Computed values

Crystal, Symmetry, Case, observed, Method, Result
CaHfIr2, Fm-3m, -, -, PBE, volume 18.2 Å³/atom
RbFeBrCl2, Ibam, -, -, HSE06, computed least direct gap 3.67 eV
UPSe, P4/nmm, -, volume = 21.30 Å³/atom (diffraction), r2SCAN, volume 21.8 Å³/atom
BaYCuFeO5, P4mm, -, -, r2SCAN, largest atomic moment 3.56 μB; magnetisation 0.00 T; lead of parallel spins over the best other order -153 meV per magnetic atom
Ti3O4F4, C2, -, -, r²SCAN+rVV10, computed band gap 2.24 eV
DyAl3Ge3, R3, -, -, r2SCAN, formation energy -0.29 eV/atom
TlCo4S4, Cmmm, -, -, r2SCAN, largest atomic moment 1.94 μB; magnetisation 0.14 T; size of the spin polarisation at Fermi level 58 %; lead of parallel spins over the best other order -16.8 meV per magnetic atom
PbCO3, P213, -, PbCO3 (Pnma): band gap = 4.4 eV, HSE06, computed band gap 5.48 eV
PdS2Br6, P-1, -, -, HSE06, computed band gap 2.29 eV
Li2TaN2F, Pmmn, -, -, HSE06, computed least direct gap 2.79 eV
CaThF6, Cmmm, -, -, r2SCAN, density 6.32 g/cm³; energy above competing phases 5 meV/atom; cohesive energy 6.04 eV/atom
CsHS, P4/nmm, -, -, r2SCAN, density 3.43 g/cm³; energy above competing phases 18 meV/atom; cohesive energy 2.91 eV/atom
K2C2O5, C2, -, -, r2SCAN, volume 14.9 Å³/atom
Na2WTcO6, P2/c, -, -, r²SCAN+U, largest atomic moment 1.31 μB; magnetisation 0.00 T; lead of parallel spins over the best other order -333 meV per magnetic atom
Fr2CsScBr6, Fm-3m, -, -, r²SCAN+rVV10, density 4.35 g/cm³; energy above competing phases 61 meV/atom
YCuGe, P6_3/mmc, spin-unpolarized, -, r2SCAN, density 6.51 g/cm³; cohesive energy 4.73 eV/atom; states at Fermi level 0.31 per eV per atom